Calculated properties

formula	symmetry	theory	atomic volume [Å3/atom]	expt.
fluorite-type strontium dichloride	Fm-3m, #225	DFT (PBEsol)	27.5	volume 28.23 Å³/atom (diffraction)